DFT results

Calculations on LiMnCrO3 in C2 with r2SCANh yield a r²SCANh bandgap Eg of 3.30 eV and a ΔEg (smallest vertical gap minus band gap, r²SCANh) of 0.18 eV.

With r²SCAN, we obtain for Na2TlGa in F-43m an atomic volume of 22.9 Å^3/atom.

Calculations on FeNaS2 in I222 with r²SCAN yield a largest atomic magnetic moment of 3.34 Bohr magnetons, a magnetization of 0.00 T and an energy change from FM to the most stable non-FM ordering of -600 meV per magnetic atom.

Calculations on alpha-lithium nitride with GGA-PBE yield an atomic volume of 11.1 Å^3/atom. When Li3N (P6/mmm) is measured, the volume is 11.36 Å³/atom (diffraction).